| Formula | Space group | lab value | Theory | θ$_D$ from the mean sound velocity [K] |
|---|---|---|---|---|
| Ba$_4$ZnCd | Cmmm | - | rev-vdW-DF2 | 141.7 |
| InAl$_2$NP$_2$ | Imm2 | - | PET-MAD-S 1.6 (machine-learned potential) | 475.2 |
| Nb$_5$Pt | Cmmm | - | HSE06 hybrid DFT | 333.3 |
| Mg3ZnSe2Te2 | Amm2 | - | GGA-PBEsol | 211.2 |
| Sc$_3$RbCu$_2$O$_6$ | C2/m | - | SevenNet-l3i5 (machine-learned potential) | 354.1 |
| Rb$_2$Pb$_2$STe$_2$ | C2/m | - | MACE-MPA-0 (machine-learned potential) | 83.52 |
| CsN3 | R-3m | - | DFT-LDA | 104.4 |
| Cs$_2$Na$_2$STe | P4mm | - | GGA-PBEsol | 161.8 |
| HgSb$_2$Se$_2$Cl$_2$ | C2/m | - | GGA-PBEsol | 132.1 |
| RbIBr | C2/m | - | GGA-PBEsol | 98.15 |
| Hf$_2$TaVC$_4$ | Cmmm | - | GGA-PBEsol | 612.8 |
| Mg4S2SeTe | Cm | - | r2SCAN meta-GGA | 404.1 |
| NbNi$_2$Ag | P4/mmm | - | GGA-PBEsol | 320.1 |
| HfTaNb | I4mm | HfTaNb (alloy, Im-3m): Debye temperature = 189 K (calorimetric, relaxation calorimetry) | GGA-PBEsol | 240.6 |
| Al$_2$S$_2$Te | I4$_1$md | - | GGA-PBEsol | 279.0 |
| TaNb$_2$Si$_6$ | C222 | - | GGA-PBEsol | 631.9 |
| Ca2SnS3 | P-3m1 | - | GGA-PBEsol | 374.0 |
| Ga$_2$AlP$_2$Sb | Cm | - | PET-OMAD-S (machine-learned potential) | 351.4 |
| LiZnBiF$_6$ | P3 | - | GGA-PBEsol | 306.2 |
| Ti$_3$WRu$_4$ | Pmmm | - | GGA-PBEsol | 402.6 |
| RbCa2Cl5 | Immm | - | DFT-LDA | 271.7 |
| Zr2WIn | P4/mmm | - | HISS | 277.7 |
| HfNbTi2C4 | P2/m | - | GGA-PBEsol | 748.9 |
| Pb$_3$ZnS$_4$ | P4/mmm | - | HISS | 221.3 |